With PBEsol, we obtain for ordered CdS0.25Se0.5Te0.25 (No. 38) (remark: without LO-TO splitting) a maximum zone-center phonon frequency (no LO-TO splitting) of 250 cm-1. With HSE06, we obtain for CaCo2As2 (P-3m1) (remark: without LO-TO splitting) a maximum zone-center phonon frequency (no LO-TO splitting) of 295 cm-1. With PET-OMAD-S (machine-learned potential), we obtain for SnGaTi4 (No. 187) ((11-20)-plane biaxial strain: -4.5%) (remark: without LO-TO splitting) a maximum zone-center phonon frequency (no LO-TO splitting) of 366 cm-1. Calculations on InAl2As2Bi (No. 156) with PBEsol (remark: without LO-TO splitting) yield a maximum zone-center phonon frequency (no LO-TO splitting) of 349 cm-1. With r2SCAN, we obtain for ordered BeZnSe1.5Te0.5 (No. 160) (remark: without LO-TO splitting) a maximum zone-center phonon frequency (no LO-TO splitting) of 545 cm-1. Calculations on Ca4AsSbO (I4mm) (-0.8% biaxial strain in the (100) plane) with HSE06 (remark: without LO-TO splitting) yield a maximum zone-center phonon frequency (no LO-TO splitting) of 393 cm-1. With r2SCAN, we obtain for CrB4 (No. 71) (remark: without LO-TO splitting) a maximum zone-center phonon frequency (no LO-TO splitting) of 960 cm-1. With LDA, we obtain for ZnTe (No. 136) (remark: without LO-TO splitting) a maximum zone-center phonon frequency (no LO-TO splitting) of 211 cm-1. In the lab, ZnTe (zinc blende, F-43m) shows a highest zone-centre phonon of 177 cm⁻¹ (single crystal, 300 K, off-resonance Raman). With MACE-MPA-0 (machine-learned potential), we obtain for CaRb2Cl2I2 (No. 139) (remark: without LO-TO splitting) a maximum zone-center phonon frequency (no LO-TO splitting) of 242 cm-1. With PBEsol, we obtain for Li2SiSSe2 (No. 44) (constrained to the Li2GeSSe2 lattice) (remark: without LO-TO splitting) a maximum zone-center phonon frequency (no LO-TO splitting) of 478 cm-1. Calculations on NbAlBa2O6 (No. 225) (uniaxial [111] strain of +3%, laterally clamped) with PBEsol (remark: without LO-TO splitting) yield a maximum zone-center phonon frequency (no LO-TO splitting) of 728 cm-1. With r²SCAN+D3(BJ), we obtain for Al2Se5 (C2/m) (remark: without LO-TO splitting) a maximum zone-center phonon frequency (no LO-TO splitting) of 460 cm-1. Calculations on In2CoAgAu2 (No. 5) with PBEsol (remark: not the ground state; without LO-TO splitting) yield a maximum zone-center phonon frequency (no LO-TO splitting) of 229 cm-1. Calculations on geikielite (TiMgO3) with SOGGA (remark: without LO-TO splitting) yield a maximum zone-center phonon frequency (no LO-TO splitting) of 703 cm-1. Measurements on TiMgO3 (R-3) find a highest zone-centre phonon of 714 cm⁻¹ (powder, 293 K, Raman spectroscopy). With r2SCAN, we obtain for GaHgS2 (No. 140) (remark: without LO-TO splitting) a maximum zone-center phonon frequency (no LO-TO splitting) of 352 cm-1. With HSE06, we obtain for Pd2Si (P-62m) (remark: without LO-TO splitting) a maximum zone-center phonon frequency (no LO-TO splitting) of 354 cm-1. Calculations on Cu4AgZr (No. 216) with r2SCAN (remark: without LO-TO splitting) yield a maximum zone-center phonon frequency (no LO-TO splitting) of 323 cm-1. With vdW-DF3-opt2, we obtain for KHTe (No. 11) (remark: without LO-TO splitting) a maximum zone-center phonon frequency (no LO-TO splitting) of 1954 cm-1. Calculations on ordered CdS0.4Se0.6 (No. 160) ((0001)-plane biaxial strain: -0.5%) with r2SCAN (remark: without LO-TO splitting) yield a maximum zone-center phonon frequency (no LO-TO splitting) of 290 cm-1. Calculations on Ba2Ru2RhAuB4 (C222) with PBEsol (remark: without LO-TO splitting) yield a maximum zone-center phonon frequency (no LO-TO splitting) of 680 cm-1. With r2SCAN, we obtain for InAsSSe3 (No. 1) (remark: without LO-TO splitting) a maximum zone-center phonon frequency (no LO-TO splitting) of 389 cm-1. Calculations on ordered Mg0.4Cd0.6S (No. 160) ((0001)-plane biaxial strain: -0.75%) with r2SCAN (remark: without LO-TO splitting) yield a maximum zone-center phonon frequency (no LO-TO splitting) of 397 cm-1. With HSE06, we obtain for WYO4 (No. 65) ((001)-plane biaxial strain: -1%) (remark: without LO-TO splitting) a maximum zone-center phonon frequency (no LO-TO splitting) of 843 cm-1. With PBEsol, we obtain for ordered AlP0.6As0.4 (No. 5) (remark: without LO-TO splitting) a maximum zone-center phonon frequency (no LO-TO splitting) of 426 cm-1. With r2SCAN, we obtain for PbO2 (No. 58) (at a pressure of 4.5 GPa) (remark: without LO-TO splitting) a maximum zone-center phonon frequency (no LO-TO splitting) of 670 cm-1. In the lab, PbO2 (P42/mnm) at ambient pressure shows a highest zone-centre phonon of 653 cm⁻¹ (Raman). With PBEsol, we obtain for OsScNaH6 (No. 216) (remark: without LO-TO splitting) a maximum zone-center phonon frequency (no LO-TO splitting) of 1988 cm-1. Calculations on Pb2AlTaO6 (Fm-3m) with PBEsol (remark: without LO-TO splitting) yield a maximum zone-center phonon frequency (no LO-TO splitting) of 826 cm-1. Calculations on PbAlHf4 (No. 97) with HSE06 (remark: without LO-TO splitting) yield a maximum zone-center phonon frequency (no LO-TO splitting) of 366 cm-1. With PBEsol, we obtain for Ga3NPSb (No. 156) (remark: without LO-TO splitting) a maximum zone-center phonon frequency (no LO-TO splitting) of 559 cm-1. With PBEsol, we obtain for BiAlO3 (P4mm) (at 20 GPa) (remark: without LO-TO splitting) a maximum zone-center phonon frequency (no LO-TO splitting) of 815 cm-1. With PBEsol, we obtain for AuPt2Hf (No. 139) ((001)-plane biaxial strain: -1%) (remark: without LO-TO splitting) a maximum zone-center phonon frequency (no LO-TO splitting) of 156 cm-1. With PET-OMat-S (machine-learned potential), we obtain for Zn5MoSc2 (No. 107) (remark: without LO-TO splitting) a maximum zone-center phonon frequency (no LO-TO splitting) of 263 cm-1.